According to PET-MAD-S 1.6 (machine-learned potential), Mo₂RuW (space group Fm3̄m) (remark: without LO-TO splitting) has a highest Γ-point phonon frequency of 169 cm-1.

At the PET-OMat-S (machine-learned potential) level, MgHgS2 (space group P-4m2) (remark: without LO-TO splitting) shows a highest Γ-point phonon frequency of 332 cm-1.

At the GGA-PBEsol level, IrRu (space group P4/mmm) (lattice fixed to that of NbIr) (remark: without LO-TO splitting) shows a highest Γ-point phonon frequency of 103 cm-1.

According to PET-OMAD-S (machine-learned potential), NRuTa (space group P4/nmm) (remark: without LO-TO splitting) has a highest Γ-point phonon frequency of 588 cm-1.

According to r²SCAN, diyttrium carbide (space group R3̄m) (+3% strain along the [0001] axis, no transverse cell relaxation) (remark: without LO-TO splitting) has a highest Γ-point phonon frequency of 394 cm-1.

According to GGA-PBEsol, AlGa₂NP₂ (space group I4̄m2) (remark: without LO-TO splitting) has a highest Γ-point phonon frequency of 513 cm-1.

According to GGA-PBEsol, rock-salt SrTe (space group Fm-3m) (remark: without LO-TO splitting) has a highest Γ-point phonon frequency of 120 cm-1.

At the LDA level, table salt (remark: without LO-TO splitting) shows a highest Γ-point phonon frequency of 190 cm-1. Measurements on NaCl (Fm-3m) find a highest zone-centre phonon of 164 cm⁻¹ (film, far-infrared transmission).

According to GGA-PBE, half-Heusler HfNiSi (at p = 8 GPa) (remark: without LO-TO splitting) has a highest Γ-point phonon frequency of 320 cm-1.

At the GGA-PBEsol level, AlBN₂ (space group R3m) (remark: without LO-TO splitting) shows a highest Γ-point phonon frequency of 1022 cm-1.

At the PET-OMAD-S (machine-learned potential) level, AuCu3-type Pt₃Y (+1% (001) biaxial strain) (remark: without LO-TO splitting) shows a highest Γ-point phonon frequency of 198 cm-1.

At the PET-OMAD-S (machine-learned potential) level, AgAl₂La (space group P4/nmm) (remark: without LO-TO splitting) shows a highest Γ-point phonon frequency of 243 cm-1.

At the GGA-PBEsol level, Ge₂PbSi (space group P4̄m2) (remark: without LO-TO splitting) shows a highest Γ-point phonon frequency of 349 cm-1.

At the PET-MAD-S 1.6 (machine-learned potential) level, antiperovskite CMgNi₃ (+2% (001) biaxial strain) (remark: without LO-TO splitting) shows a highest Γ-point phonon frequency of 647 cm-1.

At the r²SCAN level, CuIr (space group P6̄m2) (remark: without LO-TO splitting) shows a highest Γ-point phonon frequency of 244 cm-1.

According to GGA-PBEsol, AlTaTiW (space group F4̄3m) (lattice fixed to that of TiWMoAl) (remark: without LO-TO splitting) has a highest Γ-point phonon frequency of 344 cm-1.